Calculated properties

r2SCAN run on La5Ru3Ga2 in I213 finished: unit-cell edge length a = 9.902 Å
r2SCAN run on Fe2PtPdSiGe in P4mm finished: unit-cell edge length a = 3.589 Å, c-axis lattice parameter = 6.328 Å, ρ = 10.47 g/cm^3, average nearest-neighbor distance = 2.412 Å, mean separation ⟨d⟩ between germanium and its 9 closest neighbors = 2.534 Å
PBEsol run on Al2CoRu2 in I4/mmm finished: unit-cell edge length a = 3.054 Å, c-axis lattice parameter = 14.03 Å, ρ = 8.000 g/cm^3, average nearest-neighbor distance = 2.516 Å, min. internuclear distance = 2.495 Å
r2SCAN run on Ag2GeS3 in Cmc21 finished: unit-cell edge length a = 11.82 Å, lattice constant b = 7.039 Å, c-axis lattice parameter = 6.451 Å [measured: a = 11.791, b = 7.079, c = 6.344 Å (diffraction, on the paper's own axes)]
r2SCAN run on SrPdAgGe2 in I-4m2, Co substituting for Pd, 1 in 5 finished: unit-cell edge length a = 4.436 Å, c-axis lattice parameter = 10.38 Å, average distance from the dopant site to its 4 nearest neighbors = 2.527 Å, ΔV_atom/V_atom = -0.673 %
r2SCAN+D3(BJ) run on Se4TiZr in P2/m, point defect Ta_Zr, on 1 of 4 sublattice sites finished: unit-cell edge length a = 6.108 Å, lattice constant b = 3.631 Å, c-axis lattice parameter = 6.286 Å, average distance from the dopant site to its 6 nearest neighbors = 2.579 Å, ΔV_atom/V_atom = -1.864 %
r2SCAN run on MnAl12 in Im-3 finished: unit-cell edge length a = 7.419 Å [measured: a = 7.5 Å (1/0 cubic approximant)]
r2SCAN+D3(BJ) run on NbSe2 in P63/mmc, point defect Bi_Nb (site 2 of 2), on 1 of 12 sublattice sites finished: unit-cell edge length a = 3.527 Å, c-axis lattice parameter = 25.05 Å, average distance from the dopant site to its 6 nearest neighbors = 2.869 Å, ΔV_atom/V_atom = 3.530 %